{"compound": "8H-ZnS", "space_group": "P63mc, no. 186", "system": "(10-10) biaxial strain, ε = -0.5%", "method": "DFT-PBE", "cell volume per atom [Å^3/atom]": 20.0, "experimental value": "unstrained ZnS (8-layer polytype, P63mc): volume = 19.71 Å³/atom (diffraction)"}
{"compound": "In2PAs", "space_group": "P-4m2", "method": "DFT-r2SCAN", "cell volume per atom [Å^3/atom]": 27.1}
{"compound": "Ti4NbN5", "space_group": "C2/m", "system": "+2.25% biaxial strain in the (100) plane", "method": "GFN1-xTB (tight binding)", "cell volume per atom [Å^3/atom]": 8.8}
{"compound": "monoclinic Ag3PbP7", "space_group": "P21/m, no. 11", "method": "DFT-r2SCAN", "cell volume per atom [Å^3/atom]": 20.9}
{"compound": "GeSn4S2Te3", "space_group": "I4mm", "system": "at 1 GPa", "method": "DFT-r2SCAN", "cell volume per atom [Å^3/atom]": 28.3}
{"compound": "CdZnS2", "space_group": "R3m", "method": "PET-MAD-S 1.6 (machine-learned potential)", "cell volume per atom [Å^3/atom]": 22.4}
{"compound": "tetragonal ordered Ba0.5Sr0.5HfO3", "space_group": "I-42m, no. 121", "system": "(110) biaxial strain, ε = +2%", "method": "PET-OMAD-S (machine-learned potential)", "cell volume per atom [Å^3/atom]": 14.3}
{"compound": "orthorhombic ordered W0.25Mo0.75S2", "space_group": "Pmm2, no. 25", "system": "(010) biaxial strain, ε = -1.2%", "method": "PET-OMat-S+D3(BJ) (machine-learned potential)", "cell volume per atom [Å^3/atom]": 17.2}
{"compound": "orthorhombic ordered AlP0.5As0.5", "space_group": "Pmm2, no. 25", "method": "GFN1-xTB (tight binding)", "cell volume per atom [Å^3/atom]": 21.5}
{"compound": "monoclinic ordered Ta0.5Nb0.5VO5", "space_group": "Pm, no. 6", "method": "DFT-PBE", "cell volume per atom [Å^3/atom]": 16.1}
{"compound": "monoclinic AgCrO2", "space_group": "C2/m, no. 12", "method": "MACE-MPA-0 (machine-learned potential)", "remark": "doubtful", "cell volume per atom [Å^3/atom]": 12.7, "experimental value": "AgCrO2 (R-3m): volume = 11.90 Å³/atom (diffraction)"}
{"compound": "rhombohedral PtAl3", "space_group": "R-3m, no. 166", "method": "PET-OMat-S (machine-learned potential)", "cell volume per atom [Å^3/atom]": 16.0}
{"compound": "Sb2GaAs3", "space_group": "I-4m2", "method": "MACE-MPA-0 (machine-learned potential)", "cell volume per atom [Å^3/atom]": 30.4}
{"compound": "SrAgBi", "space_group": "P63/mmc", "method": "DFT-r2SCAN", "cell volume per atom [Å^3/atom]": 30.3, "experimental value": "volume = 29.10 Å³/atom (diffraction)"}
{"compound": "tetragonal WCu", "space_group": "P4/nmm, no. 129", "method": "PET-MAD-S 1.6 (machine-learned potential)", "cell volume per atom [Å^3/atom]": 14.1}
{"compound": "tetragonal Hf2NbN3", "space_group": "I4/mmm, no. 139", "method": "PET-OMAD-S (machine-learned potential)", "cell volume per atom [Å^3/atom]": 11.1}
{"compound": "monoclinic CoPtCu2", "space_group": "P2/m, no. 10", "method": "MACE-MPA-0 (machine-learned potential)", "cell volume per atom [Å^3/atom]": 12.9}
{"compound": "monoclinic InGa2Al3N6", "space_group": "Cm, no. 8", "system": "+1% axial strain in the [001] direction", "method": "DFT-r2SCAN", "cell volume per atom [Å^3/atom]": 11.6}
{"compound": "tetragonal Al3PAs2", "space_group": "I-4m2, no. 119", "method": "DFT-PBEsol", "cell volume per atom [Å^3/atom]": 22.1}
{"compound": "RhNi2Cu2Al5", "space_group": "Cm", "method": "DFT-PBEsol", "cell volume per atom [Å^3/atom]": 13.5}
{"compound": "trigonal ordered AlSe0.25S0.75", "space_group": "P-3m1, no. 164", "system": "P-3m1 atomic arrangement with 17% mixed pairs", "method": "PET-OMat-S+D3(BJ) (machine-learned potential)", "cell volume per atom [Å^3/atom]": 22.2}
{"compound": "monoclinic IrNi7Si8", "space_group": "Cm, no. 8", "method": "PW91", "cell volume per atom [Å^3/atom]": 12.7}
{"compound": "trigonal HfSiC2", "space_group": "P3m1, no. 156", "method": "DFT-PBEsol", "cell volume per atom [Å^3/atom]": 13.0}
{"compound": "Nb2O5", "space_group": "Pmm2", "method": "DFT-r2SCAN", "cell volume per atom [Å^3/atom]": 12.4, "experimental value": "Nb2O5 (C2/c): volume = 11.91 Å³/atom (diffraction)"}
{"compound": "cubic MgMn3Cr4O12", "space_group": "Im-3, no. 204", "method": "PBE+U", "cell volume per atom [Å^3/atom]": 10.3}
{"compound": "cubic ordered Cd0.75Zn0.25Se", "space_group": "P-43m, no. 215", "method": "DFT (LDA)", "cell volume per atom [Å^3/atom]": 26.1}
{"compound": "SnGeSi2O8", "space_group": "Pmmm", "system": "+1% uniaxial strain along [010]", "method": "DFT-PBEsol", "cell volume per atom [Å^3/atom]": 9.4}
{"compound": "MgZn3O4", "space_group": "I-42m", "method": "DFT-r2SCAN", "cell volume per atom [Å^3/atom]": 11.8}
{"compound": "Ta3AlC2 MAX phase", "method": "DFT (LDA)", "cell volume per atom [Å^3/atom]": 12.9, "experimental value": "volume = 13.32 Å³/atom (293 K, diffraction)"}
{"compound": "cubic RbF", "space_group": "F-43m, no. 216", "method": "PBE+D3(BJ)", "cell volume per atom [Å^3/atom]": 30.5, "experimental value": "RbF (Fm-3m): volume = 22.43 Å³/atom (diffraction)"}
{"compound": "hexagonal Ti3Ir3GeSi2", "space_group": "P-62m, no. 189", "method": "r2SCAN+rVV10", "cell volume per atom [Å^3/atom]": 14.7}
{"compound": "hexagonal WTaSb2", "space_group": "P-6m2, no. 187", "method": "rSCAN", "cell volume per atom [Å^3/atom]": 20.3}